First-principles data

Compound  Symmetry  System  Theory  Result  measured
orthorhombic Sc7Au2Te2  Imm2  -  r²SCAN  density 6.31 g/cm³; energy above competing phases 24 meV/atom; cohesive energy 4.44 eV/atom; states at Fermi level 0.76 per eV per atom  -
AlI3Cl6  C2/c  -  HSE  calculated least direct gap 2.56 eV; calculated band gap with spin-orbit coupling 2.48 eV  -
chalcopyrite AgGaSe2  I-42d  -  DD-RSH-CAM with spin-orbit coupling  calculated band gap 1.81 eV  band gap = 1.83 eV
orthorhombic calcium magnesium silicide  Pnma  -  GGA-PBEsol  volume 22.3 Å³ per atom  volume = 22.68 Å³/atom (100 K, diffraction)
trigonal Sc6Sn2O  P-3m1  -  r²SCAN  energy of formation -1.16 eV per atom  -
(001) monoclinic LaV3O9 surface  P21/m  -  r²SCAN  surface energy 0.41 J/m²  -
tetragonal HfAgGa2  P4/mmm  -  r²SCAN  mean energy of a set of vacancies 1.22 eV  -
trigonal Ca5Ta4O15  P-3c1  -  HSE  calculated least direct gap 4.93 eV; calculated band gap with spin-orbit coupling 4.81 eV  -
L21 ScAu2In  -  neutral Au monovacancy  r²SCAN  change of the net moment by a vacancy 0.00 μB  -
CuAu-I ordered In0.5Ga0.5As  -  -  r²SCAN+rVV10  energy of the cheapest swap of two unlike atoms -0.11 eV  -
orthorhombic Ac2Ir3Sn5  Ibam  -  r²SCAN  volume 23.7 Å³ per atom  -
trigonal Ge2As2Te5  P-3m1  -  vdW-DF-cx  energy of formation -0.05 eV per atom  -